Computed values

tetragonal manganese metasilicate garnet was studied in r²SCAN+U, where its shear modulus equals 73.9 GPa, its Young's modulus equals 193 GPa, its Poisson ratio equals 0.31, its density equals 4.31 g/cm³, its hydrostatic bulk modulus equals 167 GPa and its universal anisotropy index equals 0.16. In the lab, it shows a density of 4.32 g/cm³ (tetragonal garnet). In the lab, MnSiO3 (clinopyroxene P21/c) shows a bulk modulus of 102 GPa. Within r2SCAN, CaBi2ZrO6 in R3 is found to have a shear modulus of 21.3 GPa, a Young's modulus of 57.9 GPa, a Poisson ratio of 0.36, a density of 7.09 g/cm³, a hydrostatic bulk modulus of 63.1 GPa and a universal anisotropy index of 6.0. Within r2SCAN, La2TeO6 in P212121 is found to have a shear modulus of 47.8 GPa, a Young's modulus of 126 GPa, a Poisson ratio of 0.32, a density of 6.11 g/cm³, a hydrostatic bulk modulus of 115 GPa and a universal anisotropy index of 0.14. Within r2SCAN, TaVW2 in F-43m is found to have a shear modulus of 69.1 GPa, a Young's modulus of 190 GPa, a Poisson ratio of 0.38, a density of 15.9 g/cm³, a hydrostatic bulk modulus of 256 GPa and a universal anisotropy index of 0.33. Ho4O7BCl in P21/c was studied in r2SCAN, where its shear modulus equals 52.9 GPa, its Young's modulus equals 139 GPa, its Poisson ratio equals 0.31, its density equals 7.61 g/cm³, its hydrostatic bulk modulus equals 120 GPa and its universal anisotropy index equals 1.3. AuSc4C3 in P63/mmc was studied in r2SCAN, where its shear modulus equals 56.1 GPa, its Young's modulus equals 146 GPa, its Poisson ratio equals 0.30, its density equals 5.76 g/cm³, its hydrostatic bulk modulus equals 121 GPa and its universal anisotropy index equals 0.01. Sn4Ni3MgSr2 in P-4m2 was studied in r2SCAN, where its shear modulus equals 32.6 GPa, its Young's modulus equals 84.6 GPa, its Poisson ratio equals 0.30, its density equals 6.39 g/cm³, its hydrostatic bulk modulus equals 70.0 GPa and its universal anisotropy index equals 0.23. In2Pt2Rh4B in I4/mmm was studied in r2SCAN, where its shear modulus equals 78.5 GPa, its Young's modulus equals 210 GPa, its Poisson ratio equals 0.34, its density equals 13.1 g/cm³, its hydrostatic bulk modulus equals 218 GPa and its universal anisotropy index equals 0.18. Within r2SCAN, petříčekite (copper diselenide) is found to have a shear modulus of 27.1 GPa, a Young's modulus of 72.4 GPa, a Poisson ratio of 0.33, a density of 6.26 g/cm³, a hydrostatic bulk modulus of 71.9 GPa and a universal anisotropy index of 0.71. Within r2SCAN, FeB4 in Immm is found to have a shear modulus of 220 GPa, a Young's modulus of 525 GPa, a Poisson ratio of 0.19, a density of 4.56 g/cm³, a hydrostatic bulk modulus of 275 GPa and a universal anisotropy index of 0.58. Experimentally, FeB4 (orthorhombic Pnnm) has a bulk modulus of 252 GPa (300 K, single crystal X-ray diffraction in diamond anvil cell). Ca3Sr2Ba2 in R-3m was studied in r2SCAN, where its shear modulus equals 6.7 GPa, its Young's modulus equals 17.0 GPa, its Poisson ratio equals 0.27, its density equals 2.58 g/cm³, its hydrostatic bulk modulus equals 12.1 GPa and its universal anisotropy index equals 4.5. Ta5Ni4As4 in I4/m was studied in r2SCAN, where its shear modulus equals 89.4 GPa, its Young's modulus equals 235 GPa, its Poisson ratio equals 0.32, its density equals 12.8 g/cm³, its hydrostatic bulk modulus equals 212 GPa and its universal anisotropy index equals 0.10. aluminium hydride (AlH3) in R-3c was studied in r2SCAN, where its shear modulus equals 49.0 GPa, its Young's modulus equals 103 GPa, its Poisson ratio equals 0.05, its density equals 1.49 g/cm³, its hydrostatic bulk modulus equals 35.8 GPa and its universal anisotropy index equals 0.91. Experimentally, it has a density of 1.48 g/cm³ and a bulk modulus of 47.9 GPa (298 K, DAC XRD compression). palladium ditelluride (PdTe2) in Cmc21 was studied in r²SCAN+rVV10, where its shear modulus equals 14.0 GPa, its Young's modulus equals 38.4 GPa, its Poisson ratio equals 0.37, its density equals 7.81 g/cm³, its hydrostatic bulk modulus equals 45.7 GPa and its universal anisotropy index equals 3.4. Experimentally, PdTe2 (CdI2 type, P-3m1) has a density of 8.29 g/cm³ (polycrystal). Experimentally, PdTe2 (trigonal layered CdI2-type, P-3m1) has a bulk modulus of 59 GPa (powder, 300 K, high-pressure XRD). Within r2SCAN, Ca2Ru2Ga3 in C2/m is found to have a shear modulus of 35.6 GPa, a Young's modulus of 92.7 GPa, a Poisson ratio of 0.30, a density of 5.93 g/cm³, a hydrostatic bulk modulus of 72.2 GPa and a universal anisotropy index of 2.6. Within r²SCAN+rVV10, 2H-vanadium ditelluride is found to have a shear modulus of 16.3 GPa, a Young's modulus of 42.6 GPa, a Poisson ratio of 0.31, a density of 6.60 g/cm³, a hydrostatic bulk modulus of 30.4 GPa and a universal anisotropy index of 2.2. Within r2SCAN, KLaP2S6 in P21/c is found to have a shear modulus of 12.9 GPa, a Young's modulus of 33.1 GPa, a Poisson ratio of 0.28, a density of 2.89 g/cm³, a hydrostatic bulk modulus of 23.8 GPa and a universal anisotropy index of 0.93. InRhNiLa in Pmma was studied in r2SCAN, where its shear modulus equals 25.7 GPa, its Young's modulus equals 69.9 GPa, its Poisson ratio equals 0.36, its density equals 8.48 g/cm³, its hydrostatic bulk modulus equals 82.2 GPa and its universal anisotropy index equals 13. Sc3SbO7 in Cmcm was studied in r2SCAN, where its shear modulus equals 104 GPa, its Young's modulus equals 263 GPa, its Poisson ratio equals 0.27, its density equals 4.86 g/cm³, its hydrostatic bulk modulus equals 188 GPa and its universal anisotropy index equals 0.21. YLaC4 in C2/m was studied in r2SCAN, where its shear modulus equals 42.7 GPa, its Young's modulus equals 113 GPa, its Poisson ratio equals 0.32, its density equals 4.94 g/cm³, its hydrostatic bulk modulus equals 102 GPa and its universal anisotropy index equals 6.4. Rh3RuSc4 in Pmmm was studied in r2SCAN, where its shear modulus equals 68.5 GPa, its Young's modulus equals 179 GPa, its Poisson ratio equals 0.30, its density equals 7.44 g/cm³, its hydrostatic bulk modulus equals 152 GPa and its universal anisotropy index equals 0.21. Within r²SCAN+rVV10, Y6BiSb3Se2 in C2/m is found to have a shear modulus of 43.1 GPa, a Young's modulus of 107 GPa, a Poisson ratio of 0.24, a density of 6.28 g/cm³, a hydrostatic bulk modulus of 69.4 GPa and a universal anisotropy index of 1.1. Within r2SCAN, Zn2Rh4MnGe in P4/mmm is found to have a shear modulus of 85.8 GPa, a Young's modulus of 225 GPa, a Poisson ratio of 0.31, a density of 10.3 g/cm³, a hydrostatic bulk modulus of 197 GPa and a universal anisotropy index of 0.31. Within r2SCAN, ThNCl in P4/nmm is found to have a shear modulus of 44.8 GPa, a Young's modulus of 115 GPa, a Poisson ratio of 0.28, a density of 7.98 g/cm³, a hydrostatic bulk modulus of 85.3 GPa and a universal anisotropy index of 1.2. TaTiGeC in P63mc was studied in r2SCAN, where its shear modulus equals 85.6 GPa, its Young's modulus equals 224 GPa, its Poisson ratio equals 0.31, its density equals 9.53 g/cm³, its hydrostatic bulk modulus equals 192 GPa and its universal anisotropy index equals 1.0. Y4CoNi3 in Pmm2 was studied in r2SCAN, where its shear modulus equals 23.2 GPa, its Young's modulus equals 63.0 GPa, its Poisson ratio equals 0.36, its density equals 6.01 g/cm³, its hydrostatic bulk modulus equals 71.5 GPa and its universal anisotropy index equals 0.80. Ag2Yb in Imma was studied in r2SCAN, where its shear modulus equals 19.7 GPa, its Young's modulus equals 53.6 GPa, its Poisson ratio equals 0.36, its density equals 9.67 g/cm³, its hydrostatic bulk modulus equals 61.6 GPa and its universal anisotropy index equals 0.54. Within r2SCAN, Y2Ni3ZnSi4 in P-4m2 is found to have a shear modulus of 75.9 GPa, a Young's modulus of 192 GPa, a Poisson ratio of 0.27, a density of 5.84 g/cm³, a hydrostatic bulk modulus of 138 GPa and a universal anisotropy index of 0.29. Within r²SCAN+rVV10, BaZnSiS4 in Fdd2 is found to have a shear modulus of 20.1 GPa, a Young's modulus of 52.1 GPa, a Poisson ratio of 0.29, a density of 3.47 g/cm³, a hydrostatic bulk modulus of 41.6 GPa and a universal anisotropy index of 0.62. SnHgCu2Te2Se2 in C2 was studied in r²SCAN+rVV10, where its shear modulus equals 20.5 GPa, its Young's modulus equals 54.8 GPa, its Poisson ratio equals 0.34, its density equals 6.63 g/cm³, its hydrostatic bulk modulus equals 57.1 GPa and its universal anisotropy index equals 0.91. Hf3ZrO8 in I-42m was studied in r2SCAN, where its shear modulus equals 63.0 GPa, its Young's modulus equals 171 GPa, its Poisson ratio equals 0.36, its density equals 9.37 g/cm³, its hydrostatic bulk modulus equals 189 GPa and its universal anisotropy index equals 7.5. Within r2SCAN, Ag4PtCa5 in P4/mmm is found to have a shear modulus of 20.5 GPa, a Young's modulus of 53.5 GPa, a Poisson ratio of 0.31, a density of 5.72 g/cm³, a hydrostatic bulk modulus of 46.2 GPa and a universal anisotropy index of 0.15.